GFN1-xTB (tight binding) run on ordered Sn0.1Si0.4Ge0.5 [Cm, No. 8] finished: volume = 24 Å³/atom
r2SCAN meta-GGA run on In4Sb3As [P-43m] finished: shear modulus (Hill average) = 22.68 GPa, Young's modulus (Hill average) = 58.46 GPa, elastic constant C11 = 66.69 GPa, elastic constant C12 = 35.88 GPa, elastic constant C44 = 29.39 GPa, Poisson's ratio (Hill average) = 0.289
DFT (PBEsol) run on zincblende aluminium arsenide [F-43m, No. 216], -4.5% biaxial strain in the (110) plane finished: density = 3.912 g/cm³, mean distance to the nearest neighbour = 2.397 Å, shortest distance from Al to its first shell of neighbours = 2.397 Å, longest distance from Al to its first shell of neighbours = 2.438 Å, strain normal to the (110) plane = 3.464 %; vs experimental value: unstrained AlAs (zincblende, F-43m): density 3.7 g/cm³ (298 K)
HSE06@PBE run on HfO2 (hafnium(IV) oxide) [P6422, No. 181] finished: calculated band gap = 6.0 eV; vs experimental value: HfO2 (amorphous): band gap 5.7 eV (electron energy loss spectroscopy)
DFT (PBE) run on V9TlGe2 [Pmmm, No. 47] finished: volume = 14 Å³/atom
MACE-MPA-0 (machine-learned potential) run on FeNi2TeO6 [R3, No. 146] finished: elastic constant C44 = 54.18 GPa, Poisson's ratio (Hill average) = 0.340, longitudinal speed of sound in a polycrystal = 6.753 km/s, transverse speed of sound in a polycrystal = 3.325 km/s, elastic Debye temperature = 497.7 K
r2SCAN meta-GGA run on LaAlO3 [I4/mcm] finished: calculated smallest direct gap = 4.177 eV; vs experimental value: LaAlO3 (R-3c): band gap 5.6 eV (single crystal, optical measurement)
DFT-LDA run on NbSiC2 [P3m1, No. 156] finished: density of states within about 0.2 eV of the Fermi level = 0.259 states/eV per atom